First-principles data

Compound	Symmetry	System	Method	Remark	Result	lab value
beta′-AgZn	Pm-3m	-	GGA-PBEsol	-	V/N 15.1 Å^3/atom	volume = 15.72 Å³/atom (diffraction)
SrZrZn6Ge3	P-6, No. 174	-	PET-MAD-S 1.6 (machine-learned potential)	-	elastic constant C44 41.35 GPa	-
TaNbO5	I4mm, No. 107	-	GGA-PBE	doubtful	hole effective mass m_h* harmonically averaged over directions 1.518 mₑ	-
rock-salt CsBr	Fm-3m	-	r²SCAN	-	theoretical minimum direct energy gap 4.902 eV	CsBr (CsCl type, Pm-3m): band gap = 7.3 eV (mostly low-temperature values)
kotulskite (palladium monotelluride)	-	-	PET-OMat-S (machine-learned potential)	-	V/N 22.0 Å^3/atom	volume = 21.17 Å³/atom (diffraction)
ordered Na0.5Li0.5FeO2	Imma, No. 74	-	PBE+U	-	unit-cell parameter a 6.064 Å; lattice constant b 6.162 Å; unit-cell edge length c 8.704 Å	-
WIr3O8	Cmmm, No. 65	-	revPBE	-	density of states within about 0.4 eV of the Fermi energy 0.442 states/eV per atom	-
ordered Ge0.75Sn0.25O2	Immm, No. 71	-	GLLB-SC	-	theoretical band gap E_g 3.08 eV	-
Ga3PSb2	Imm2	-	GGA-PBE	-	unit-cell parameter a 4.225 Å; lattice constant b 12.67 Å; unit-cell edge length c 5.968 Å; ρ_calc 5.028 g/cm³; average nearest-neighbor distance 2.493 Å	-
HfZr2Al2N5	R-3m, No. 166	in the HfZr2V2N5 lattice	GGA-PBEsol	-	density of states within about 0.2 eV of the Fermi energy 0.237 states/eV per atom	-
IrCoSi4	R-3m, No. 166	-	GGA-PBE	-	density of states within about 0.2 eV of the Fermi energy 0.359 states/eV per atom	-
Mg4VN4	P-43m, No. 215	(111)-layered antiferromagnetic order	GGA-PBEsol	-	magnetic moment per atom 0.00 Bohr magnetons per atom	-
PbGe2SiO8	Pmmm	-	SevenNet-l3i5 (machine-learned potential)	-	V/N 10.5 Å^3/atom	-
TiGeO4	Cmmm	+0.8% biaxial strain in the (001) plane	GGA-PBE	doubtful	average high-frequency dielectric constant 6.036; directionally averaged long-wavelength refractive index 2.457	-
rock-salt aluminium nitride	-	in the TiN lattice	GGA-PBEsol	-	G_VRH 147.5 GPa; VRH Young's modulus 339.0 GPa; elastic constant C11 241.6 GPa; elastic constant C12 120.7 GPa; elastic constant C44 264.0 GPa	unstrained AlN (P63mc): shear modulus = 126 GPa (ceramic, hot-pressed); unstrained AlN (hexagonal, P63mc): Young's modulus = 345 GPa
manganous sulfide (MnS)	P63/mmc, No. 194	-2.4% strain applied along the [0001] axis	PET-OMat-S (machine-learned potential)	-	V/N 14.7 Å^3/atom	unstrained MnS (F-43m): volume = 21.95 Å³/atom (diffraction)